| formula | symmetry | system | theory | result | measured |
|---|---|---|---|---|---|
| FeB-type ZrSi | - | - | DFT (PBEsol) | distance from silicon to the furthest atom in its first coordination sphere 2.902 Å | - |
| Cr2 Mo1 Si6 | No. 21 | - | DFT (PBE) | distance from silicon to the furthest atom in its first coordination sphere 2.649 Å | - |
| Ba1 Sb6 Zr1 | No. 12 | - | DFT (PBE) | cell volume per atom 32 Å3/atom | - |
| Ag1 Au2 Ni1 Sn4 | No. 10 | - | SevenNet-l3i5 (machine-learned potential) | bulk modulus K 68 GPa | - |
| Ge1 O4 Sn1 | No. 13 | under biaxial strain of -2.4% in the (100) plane | B3LYP | calculated band gap 4.1 eV | - |
| 2H-SnS2 | No. 164 | under biaxial strain of -3.6% in the (0001) plane | PET-OMat-S+D3(BJ) (machine-learned potential) | energy relative to the unstrained structure 31.10 meV atom⁻¹; average in-plane stress (σ_xx + σ_yy)/2 (tensile > 0) -6.259 GPa | - |
| I1 In2 Sb1 | No. 186 | under biaxial strain of +2% in the (0001) plane | PBE+D3(BJ) | lattice parameter along the a axis 4.685 Å; cell parameter along the c axis 17.31 Å; mass per unit volume 4.829 g/cc; average nearest-neighbour interatomic distance 2.952 Å; distance from iodine to the closest atom in its first coordination shell 3.159 Å; distance from iodine to the furthest atom in its first coordination sphere 3.159 Å | - |
| Ga1 Se1 | No. 187 | - | DFT-LDA | formation energy -0.6 eV per atom | formation enthalpy -159 kJ/mol (298 K) |